Simulation summary

MACE-MPA-0 (machine-learned potential) run on ZnGeO2 (P4/nmm, #129) (remark: doubtful: it includes the strain energy of another functional's geometry) finished: formation energy from the elements = -1.2 eV atom⁻¹
PET-OMAD-S (machine-learned potential) run on WAsBr, isolated sheet, under an in-plane biaxial strain of +1% finished: minimum optical phonon frequency ω_min at the Γ point (imaginary modes negative) = 135.7 cm^-1
r2SCAN0 run on MnSe (Cmc2_1, #36) finished: net magnetization = 0.0 μ_B/atom
PBEsol run on BaAl2HfO6 (P4/mmm) finished: mean atomic volume = 10 A^3/atom
PBEsol run on TaGe (I-4m2, #119), same cell size and shape as GaGe finished: mean nearest-neighbor separation = 2.645 Å, ⟨dNN⟩ (Ta site, 6-fold coordination) = 2.692 Å
vdW-DF2 run on Sc2Ti2S7 (C2/m, #12) finished: theoretical direct gap Eg,dir = 0.974 eV
PBE run on cubic BaTiO3, under biaxial strain of +2% in the (111) plane finished: electron effective mass = 0.61 m_e [observed: BaTiO3 (P4mm): electron mass 6.5 m_e (n-type)]
PBE run on Cs2PtAuO6 (Fm-3m, #225), under 10 GPa finished: cell parameter a = 8.227 Å, crystallographic density Dx = 8.991 g/cc, mean nearest-neighbor separation = 2.171 Å, shortest Pt–X distance (X in the first shell) = 1.963 Å, longest Pt bond length in the first coordination shell = 1.963 Å, volume change = -9.862 %
PBE run on CuMnO2 (P-1, #2) (remark: doubtful) finished: harmonic mean of the directional hole effective masses = 3.159 m_e
EAM (force field) run on B2 AuMg (Pm-3m, #221), uniaxial [001] strain of +1.2% finished: mean atomic volume = 19 A^3/atom [observed: unstrained AuMg (Pm-3m): volume 17.31 Å³/atom (diffraction)]
SevenNet-l3i5 (machine-learned potential) run on Eu3In2O5F2 (I4/mmm, #139) finished: formation energy from the elements = -2.4 eV atom⁻¹
mBJ run on boehmite (HAlO2) (Cmc2_1, #36) finished: electron effective mass = 0.47 m_e
PET-OMat-S (machine-learned potential) run on W3Cr5 (Cmm2, #35) finished: minimum optical phonon frequency ω_min at the Γ point (imaginary modes negative) = 53.87 cm^-1
PBE+D3 run on HgZn4Se4Te (Imm2, #44) finished: harmonic mean of the directional hole effective masses = 0.119 m_e
PBEsol run on Ti2TaHfSi4 (Pmmm, #47), under biaxial strain of +2% in the (001) plane finished: cell parameter a = 3.709 Å, unit-cell parameter b = 4.505 Å, length of lattice vector c = 7.421 Å, crystallographic density Dx = 7.600 g/cc, mean nearest-neighbor separation = 2.611 Å, shortest Hf–X distance (X in the first shell) = 2.649 Å
PBE run on Ba2TiNbO6 (P4/mmm, #123), same cell size and shape as Ba2HfNbO6 finished: DOS near EF (about ±0.2 eV) = 0.237 states/eV per atom
PBEsol run on TiPtNi (Imm2, #44) finished: mean atomic volume = 13 A^3/atom
PBE run on AlRu (Pm-3m, #221), same cell size and shape as ZrRu (remark: without LO-TO splitting) finished: highest phonon wavenumber at q = 0 (without LO–TO splitting) = 149 cm^-1
PET-OMAD-S (machine-learned potential) run on ZrNiCu (P-62m, #189), uniaxial [1-100] strain of -0.75% finished: mean atomic volume = 14 A^3/atom
HSE06@PBE run on ordered MoS0.5Se1.5, isolated sheet finished: theoretical electronic band gap = 2.1 eV
PBEsol run on CuMgO2 (P4/mmm) finished: DOS near EF (about ±0.4 eV) = 0.353 states/eV per atom
PBEsol run on SnSe2, isolated sheet (remark: without LO-TO splitting) finished: highest phonon wavenumber at q = 0 (without LO–TO splitting) = 263 cm^-1
PBE+D3 run on AgNO3 (R3m, #160) (remark: doubtful: it includes the strain energy of another functional's geometry) finished: formation energy from the elements = -0.2 eV atom⁻¹ [observed: AgNO3 (Pbca): formation enthalpy -124 kJ/mol, or -0.257 eV/atom (298 K)]
r2SCAN run on TaNbO5 (P2/m, #10) finished: shortest Nb–X distance (X in the first shell) = 1.923 Å, longest Nb bond length in the first coordination shell = 2.094 Å
GW (G0W0 from PBE) run on Ge2Ga2O5 (P-3m1, #164), under 0.5 GPa finished: theoretical direct gap Eg,dir = 1.413 eV
PBEsol run on SrSnO3 (Imma) finished: mean atomic volume = 13 A^3/atom [observed: SrSnO3 (Pnma): volume 13.13 Å³/atom (diffraction)]
PBEsol run on NiPd (Pm-3m) (remark: without LO-TO splitting) finished: highest phonon wavenumber at q = 0 (without LO–TO splitting) = 227 cm^-1
r2SCAN+D3(BJ) run on Pt4SSe4Te3 (Pm, #6), shear strain of +3.6% between the [010] and [001] directions finished: mean nearest-neighbor separation = 2.538 Å, shortest Pt–X distance (X in the first shell) = 2.459 Å, longest Pt bond length in the first coordination shell = 2.657 Å
PBE run on Ge (P43212), -0.75% uniaxial strain along [110] finished: mean atomic volume = 22 A^3/atom [observed: unstrained Ge (P43212): volume 20.45 Å³/atom (diffraction)]
LDA (VWN) run on ZrFe6Ge6 (P6/mmm, #191), biaxially strained by +2.4% in the (11-20) plane, cell otherwise fixed finished: DOS near EF (about ±0.4 eV) = 0.964 states/eV per atom, DOS spin polarization near EF = -25.17 %, largest on-site spin moment = 1.959 μ_B [observed: unstrained ZrFe6Ge6 (P6/mmm): ordered moment 1.96 μB (for Fe, 2 K, powder neutron diffraction)]
PBEsol run on K3TeF (Pm-3m, #221), under biaxial strain of -1.2% in the (001) plane finished: mean atomic volume = 28 A^3/atom
PET-OMAD-S+D3(BJ) (machine-learned potential) run on HgZnSeTe (R3m, #160), uniaxial [11-20] strain of +2% finished: mean atomic volume = 27 A^3/atom